DFT results

Compound; Space group; Case; Method; Remark; Result; observed
In6AlP4As3; Cm; V_In (q = 0) defect (site 5 of 6), 42-atom cell; r2SCAN; -; "avg. 1NN radial relaxation around the defect (+ outward, − inward) -0.235 Å; largest atomic shift in the host crystal 0.343 Å"; -
FrKI2; R-3m; (10-10) slab, 12.0 Å film; HSE06; -; "average nearest-neighbor distance ⟨dNN⟩ 3.544 Å; separation of the film's two opposite outermost atomic planes 10.92 Å; minimum atomic pair distance r_min 3.319 Å"; -
MgSnGe2O6; C2/c; -; HISS; -; computed direct gap Eg,dir 3.759 eV; -
NaLiZnO2; C2/m; (100) slab, 21.1 Å film; LDA; -; ionisation energy 4.32 eV; -
ordered Zr0.25Ti0.75Se2; R-3m; two-dimensional (2D) nanosheet, 2 layers; HSE06+D3(BJ); doubtful; computed direct gap Eg,dir 0.203 eV; -
FeGaAl; I4mm; Fe_Ga (q = 0) defect, 27-atom cell; PBEsol+SOC; doubtful: the moment doesn't fit the electron count, so bands are partly filled on this k-mesh; "total magnetization of the cell 5.294 μB; maximum atom-resolved spin moment 2.707 μB; highest atom-resolved orbital moment mL in absolute value 0.055 μB"; -
Cd4Au4In3Sn; P-43m; -; MS-PBEl; -; average DOS within approximately ±0.4 eV of the Fermi level 0.334 states/eV per atom; -
Zn3N2; Ia-3; In_Zn defect, 1 in 24; HSE06; -; "computed largest gap near EF 0.553 eV; computed E_gap (HOMO-LUMO) 0.000 eV"; Zn3N2 (cubic anti-bixbyite, Ia-3): optical gap 1.32 eV (film, optical transmittance and reflectance)
ScPtGa; P-62m; W_Sc defect, 16.7% W; PBEsol; -; average DOS within approximately ±0.4 eV of the Fermi level 0.488 states/eV per atom; -
ordered GaP0.5As0.5; Cm; under +2% of biaxial strain in the (010) plane ({110} on the underlying cubic axes); HSE06; -; "computed largest gap near EF 1.703 eV; computed E_gap (HOMO-LUMO) 1.703 eV"; unstrained GaP0.5As0.5 (alloy, F-43m): band gap 2.05 eV
Os3As2; P-3m1; -; N12; -; average DOS within approximately ±0.4 eV of the Fermi level 0.708 states/eV per atom; -
Ca3Ag2Zn; P4/mmm; (101) slab, 10.3 Å film; LDA; -; average DOS within approximately ±0.2 eV of the Fermi level 0.671 states/eV per atom; -